Calculated properties

| Crystal | Space group | Case | experimental value | Functional | Result |
|---|---|---|---|---|---|
| Li2PbCl6 | C2/m | - | - | r²SCAN+rVV10 | volume 23.3 Å³ per atom |
| CFe2PZr | Cmcm | - | - | DFT (r2SCAN) | density 6.74 g/cm³; energy above competing phases 53 meV/atom; cohesive energy 5.78 eV/atom; states at Fermi level 0.53 per eV per atom |
| AgInS4Zr | Imma | - | - | DFT (PBEsol) | net magnetic moment 0.00 μB per atom |
| K2NiP | Cmcm | - | - | DFT (r2SCAN) | volume 25.4 Å³ per atom |
| Hf2Sb3Te | P4/nmm | - | - | r²SCAN+rVV10 | volume 24.3 Å³ per atom |
| nitrogen-doped ZnTe with a dopant concentration of 10^20.15 cm⁻³, annealed at 450 °C after growth at 1000 °C, an anion share of 0.2 and a hydrogen partial pressure of 10^−1 bar | - | - | - | VASP (PBEsol) | log10 of the holes per cm³ 19.95; log10 of the solubility per cm³ 18.59; supersaturation 0.627 eV |
| MgCd4Cl10 | R-3m | - | - | G₀W₀@r²SCAN (with r²SCAN's spin-orbit coupling added) | computed least direct gap by G0W0 with spin-orbit coupling 6.09 eV; computed excess of the least direct gap over the band gap by G0W0 with spin-orbit coupling 0.00 eV |
| Ba2AgAlSi2 | P-4m2 | (001) surface | - | r²SCAN+rVV10 | work function 2.00 eV |
| yttrium thiophosphate (YPS4) | P-1 | (0 1 1) facet | - | r²SCAN+rVV10 | surface energy 0.21 J/m² |
| GaAs with 1×10¹⁷ cm⁻³ Ge at +0.45% strain | - | - | - | VASP (PBEsol) | binding energy 22.3 meV; rms radius 4.24 nm; freeze-out temperature 126 K |
| AgAuTe4 | P2/c | - | volume = 27.76 Å³/atom (diffraction) | r²SCAN+rVV10 | volume 28.4 Å³ per atom |
| GeNiSm | P4/nmm | - | - | DFT (PBEsol) | formation energy -0.75 eV per atom |
| cuprous bromide (CuBr) | P63/mmc | - | CuBr (F-43m): band gap = 3.08 eV | hybrid DFT (HSE06) | computed least direct gap 2.09 eV |
| zinc dichloride (ZnCl2) | P-3m1 | - | - | hybrid DFT (HSE06) | computed least direct gap 5.98 eV |
| SnS2Br2 | P21/c | - | - | HSE06+D3 | computed band gap 2.01 eV |
| AgCl3K | R-3c | - | - | r²SCAN+rVV10 | volume 25.0 Å³ per atom |
| PRu4Si | Pmc21 | - | - | DFT (r2SCAN) | computed band gap 0.00 eV |
| SiO2: α-quartz with 2 O removed, structure a41e7a | - | - | - | Our DFT code (PBEsol) | energy from the start -0.04 eV |
| In3La | Pm-3m | ion: H, by: interstitial, directions: 3 | - | r²SCAN (on a learned potential's structures, which DFT didn't relax again where its forces were small, with any size correction from that potential's own relaxations) | migration barrier for interstitial H in all three directions 0.27 eV |
| EuMg2Sb2 | P-3m1 | - | - | r²SCAN+rVV10 | density 5.07 g/cm³; energy above competing phases -117 meV/atom; cohesive energy 3.23 eV/atom |
| SrAg2Cl4 | I422 | - | - | DFT (r2SCAN) | volume 24.7 Å³ per atom |
| AlGaPS | P-3m1 | - | - | optB86b-vdW | density 3.12 g/cm³; energy above competing phases 40 meV/atom |
| Cl4Li2Mg | Imma | - | - | a hybrid's calculation of manganese's light (HSE06 ΔSCF on r²SCAN+U's structure, scaled to measurement) | energy of Mn²⁺'s emission 1.97 eV |
| AsI2Sc2 | R-3m | - | - | optB86b-vdW | volume 27.4 Å³ per atom |